Simulation summary

With DFT-r2SCAN, we obtain for LaRh2B2N (I4/mmm, #139) a DOS near EF (about ±0.2 eV) of 0.161 states/eV per atom.

With r2SCAN+rVV10, we obtain for the (110) facet of TiAg2Al (P4/mmm, #123) (4.2 Å slab) a DOS near EF (about ±0.2 eV) of 0.712 states/eV per atom and a maximum site-projected spin moment of 1.348 μ_B.

Calculations on the (100) facet of Ag2In3 (C2/m, #12) (9.0 Å slab) with TM (remark: doubtful: it includes the strain energy of another functional's geometry) yield a surface energy per unit area of 0.7 J/m².

With DFT-r2SCAN, we obtain for Co4Al3SiGe4 (I-42m, #121) a ΔHf of -0.2 eV atom⁻¹.

With DFT-HSE06, we obtain for Sc2Pd2Pb (P4/mbm, #127) a DOS near EF (about ±0.4 eV) of 0.417 states/eV per atom.

Calculations on the (110) facet of ZrAuGa (Pnma, #62) (6.9 Å slab) with SOGGA (remark: doubtful: it includes the strain energy of another functional's geometry) yield a surface energy per unit area of 2.0 J/m².

With vdW-DF-C09, we obtain for Sr2PdIn2Sn4 (I4/mmm, #139) (remark: doubtful: it includes the strain energy of another functional's geometry) a ΔHf of -0.5 eV atom⁻¹.

With DFT-r2SCAN, we obtain for the (11-20) facet of NaPdO6I (P312, #149) (5.1 Å slab) an ionisation energy of 7.1 eV.

With DFT (LDA), we obtain for ZrPdAg (P6_3/mmc, #194) a calculated band gap of 0.0 eV.

With DFT-HSE06, we obtain for Cr2GaN (R3m, #160) (remark: doubtful: differences from other cells or methods may come from unequal k-meshes, smearings or other settings) a maximum site-projected spin moment of 2.277 μ_B. As measured, Cr2GaN (P63/mmc) has an ordered moment of 1.56 μB (for Cr, 6 K, neutron powder diffraction).

With DFT-PBEsol, we obtain for KIrS2 (R-3m) a calculated minimum direct band gap of 1.326 eV.

With DFT-r2SCAN, we obtain for Hf2Zr2SiC2 (Cmcm) a ΔHf of -0.9 eV atom⁻¹.

Calculations on the (11-20) facet of RbLiPdF6 (P312, #149) (7.9 Å slab) with HSE12s yield a calculated band gap of 1.0 eV.

Calculations on Cd4Sn5GeO16 (P-1, #2) with DD-RSH-CAM+SOC yield a calculated maximum gap around the Fermi energy of 4.078 eV and a calculated electronic gap between occupied and empty levels of 4.078 eV.

With DFT-r2SCAN, we obtain for the (10-10) facet of Mg4Rh2PtAu (R-3m, #166) (6.4 Å slab) a surface energy per unit area of 1.7 J/m².

Calculations on MgIrAgIn (F-43m, #216) with DFT (LDA) yield a DOS near EF (about ±0.4 eV) of 0.386 states/eV per atom.

With DFT-PBEsol, we obtain for CrW5B8 (C2, #5) a volume of 9 A^3/atom.

With optPBE-vdW, we obtain for Ba2Pd4AuSn3 (P-4m2, #115) (remark: doubtful: it includes the strain energy of another functional's geometry) a ΔHf of -0.7 eV atom⁻¹.

Calculations on the (100) facet of Zr2WGe2 (P4/mbm, #127) (10.2 Å slab) with DFT-HSE06 yield a calculated band gap of 0.0 eV.

With DFT-HSE06, we obtain for the (100) facet of NbNiAs (Pnma, #62) (9.4 Å slab) a calculated band gap of 0.0 eV.

With DFT-r2SCAN, we obtain for MgPd5Te (P4/mmm, #123) a DOS near EF (about ±0.4 eV) of 0.287 states/eV per atom.

With MACE-MPA-0 (machine-learned potential), we obtain for nitrogen replacing oxygen (N(O)) in SrScPO (Pmc2_1, #26) (1/8 substitution) a substitution energy E_sub of 3.9 eV.

Calculations on AlGa3Ge2O10 (Cm, #8) with DFT-PBEsol yield a ΔHf of -2.0 eV atom⁻¹.

Calculations on the (100) facet of RbKMgH4 (I4mm, #107) (4.1 Å slab) with sX-LDA yield an electron affinity (EA) of 0.9 eV.